Computed values

tetra-auricupride (AuCu), +2% uniaxial strain along [110] by HSE (remark: doubtful: it relaxed to a cell whose proportions differ from the given one's by over 8%) -> volume per atom 14.9 A^3/atom [lab value: unstrained AuCu (P4/mmm): volume 14.39 Å³/atom (diffraction)]
IrRhPt10 (I4/mmm), +1.5% biaxial strain in the (001) plane by r²SCAN -> strain along the (001) plane normal -1.939 %
ZrTi2GeO8 (I-4), on the lattice of Hf2ZrGeO8 by r²SCAN -> calculated VBM–CBM gap 2.48 eV
GeSSe (P3m1) by r2SCAN+D3(BJ) (remark: without LO-TO splitting) -> highest optical phonon frequency at Γ 389 cm^-1